(0 1 0) GeSnO4 surface (space group Cmmm, No. 65), 6.6 Å film / HSE06@PBE / calculated minimum direct band gap 2.976 eV
3R-GaSe, 2D sheet, 2 layers / HSE06@PBE / calculated minimum direct band gap 2.253 eV [measured: GaSe (R3m): band gap = 2.3 eV (film, doped, 3 layers, 77 K, Scanning tunnelling spectroscopy)]